Computed values

r2SCAN+U predicts that clinopyroxene SrMnGe₂O₆ has a calculated energy band gap of 1.97 eV. Experiment gives it a band gap of 3.39 eV (powder, diffuse reflectance).
HSE06 hybrid DFT predicts that PbTi₂O₅ (C2, #5) has a calculated energy band gap of 3.61 eV.
HSE06 hybrid DFT predicts that K₂TiF₆ (P3̄m1, #164) has a calculated energy band gap of 7.26 eV.
HSE06 hybrid DFT predicts that AgZnGaPo₃ (Cm, #8) has a calculated energy band gap of 0.00 eV.
DD-RSH-CAM with spin-orbit coupling predicts that BiAl(BO₃)₂ (R3̄, #148) has a calculated energy band gap of 5.75 eV.
HSE06 hybrid DFT gives Sr₂SeS (R3̄m, #166) a calculated energy band gap of 3.16 eV.
HSE06+D3 gives chalcopyrite BeSnP₂ a calculated energy band gap of 1.55 eV.
G0W0 with spin-orbit coupling gives AgIn₃P₂Te₂ (P4̄m2, #115) a calculated energy band gap of 0.52 eV.
HSE06 hybrid DFT gives PbMg2O4 (Pbam) a calculated energy band gap of 2.67 eV.
HSE06 hybrid DFT gives TmPO4 (I41/amd) (remark: 4f levels left out) a calculated energy band gap of 8.20 eV.
HSE06 hybrid DFT gives Sr₃Ga₂O₆ (R3, #146) a calculated energy band gap of 4.55 eV.
HSE06 hybrid DFT gives Tl₂Cd₅Se₈ (I4̄m2, #119) a calculated energy band gap of 1.08 eV.